With r2SCAN, we obtain for B11 TiAu (-0.8% uniaxial strain parallel to [001]) a density of states within about 0.2 eV of the Fermi level of 0.498 states/eV per atom, a mean Fermi velocity of 4.182 10⁵ m/s, an energy relative to the unstrained cell of 0.422 meV/atom and a uniaxial stress, positive in tension of -0.908 GPa.
Calculations on PuRu [Pm-3m] with PBEsol (remark: doubtful) yield a net magnetic moment of 2.15 μB per atom.
Calculations on Ba2Sc3GaO8 [P3] (lattice fixed to that of Ba2Al3GaO8) with LDA+U yield a theoretical smallest direct gap of 3.707 eV.
Calculations on Pt2ZrTeSe5 [Cm] with PBEsol yield a mean distance from the Zr site to its 6 nearest neighbours of 2.733 Å.
With r2SCAN+SOC, we obtain for AuCu2Hg [I-4m2] a theoretical band gap of 0.00 eV.
When Nb2Se (C2/m) is measured, the volume is 18.51 Å³/atom (diffraction). Calculations on Nb2Se [P4/nmm] with HSE06+D3(BJ) yield a volume of 17.2 Å³ per atom.
Calculations on NiMo8 [I4/mmm] with LDA yield a theoretical band gap of 0.00 eV.
Calculations on Hg3Zn2S5 [I-4m2] with PBEsol (remark: without LO-TO splitting) yield a highest zone-center phonon frequency of 296 cm⁻¹.
With PBEsol, we obtain for MoGaF6 [Fm-3m] a mean electron effective mass of 0.59 electron masses.
Experiment gives unstrained Ba2FeMoO6 (Fm-3m) a saturation moment per atom of 0.37 μB (polycrystal, 8 K, SQUID magnetometry). Calculations on double perovskite barium iron molybdenum oxide [Fm-3m] (biaxially strained by -2.4% in the (110) plane, cell otherwise fixed) with SOGGA yield a net magnetic moment of 0.40 μB per atom.
With PBEsol, we obtain for AuBiOSe [P4/nmm] a volume of 18.5 Å³ per atom.
Experimentally, SiS2 (I-42d) at ambient pressure has a volume of 21.34 Å³/atom (diffraction). With r2SCAN, we obtain for HP3-silicon(IV) sulfide (at 3 GPa) a volume of 20.5 Å³ per atom.
With HSE06, we obtain for cobalt monoboride (CoB) [I4_1/amd] a density of states within about 0.2 eV of the Fermi level of 0.268 states/eV per atom.
With LDA, we obtain for C3H6S [P21/c] (remark: doubtful) a hole mass (harmonic mean over directions) of 3.570 m_e.
Calculations on Ru3RhCo6 [P3m1] with PBEsol (remark: doubtful) yield a density of states within about 0.2 eV of the Fermi level of 1.006 states/eV per atom, a spin polarisation near the Fermi level of -14.20 % and a largest spin moment on one atom of 1.680 μB.
Calculations on Na2AlBSe4 [I-4] with vdW-DF2 yield a hole mass (harmonic mean over directions) of 0.526 m_e.